| formula | symmetry | case | method | remark | theoretical band-gap energy [eV] | experiment |
|---|---|---|---|---|---|---|
| KNaHOCl | Pm | - | DSH | - | 8.4 | - |
| monoclinic sodium cyanide | Cc | - | PBE0 | - | 7.5 | - |
| trigonal strontium calcium antimonide (SrCa₂Sb₂) | P3̄m1 | - | DFT (r2SCAN) | - | 1.6 | - |
| cubic lutetium thallium carbide (Lu₃TlC) | Pm3̄m | on the lattice of La3TlC | DFT (PBEsol) | - | 0.0 | - |
| rhombohedral ordered In₀.₆₂₅Al₀.₃₇₅Sb | R3m | - | HLE17 | doubtful: the gap is so narrow that the bands may be crossed or inverted | 0.1 | - |
| tetragonal Sr₂LiNS | P4/mmm | - | hybrid DFT (HSE06) | - | 1.2 | - |
| NaInS2 | R3m | - | hybrid DFT (HSE06) | - | 2.8 | NaInS2 (R-3m): band gap = 2.3 eV |
| delafossite silver aluminate | R3̄m | at 1.5 GPa | hybrid DFT (HSE06) | - | 2.9 | AgAlO2 (R-3m) at ambient pressure: optical gap = 3.6 eV (powder, diffuse reflectance) |
| trigonal Sn₂ZrS₃Se₃ | P3m1 | -0.75% uniaxial strain along [11-20] | SCAN+rVV10 | - | 0.8 | - |
| tetragonal cadmium zinc tin arsenide (CdZnSn₂As₄) | I4̄ | at 3 GPa | PBE0-1/3 | - | 1.8 | - |
| monoclinic gadolinium pyrosilicate | C2/m | - | DFT (PBEsol) | - | 3.5 | - |
| Rb2AuF | R-3m | - | hybrid DFT (HSE06) | - | 2.4 | - |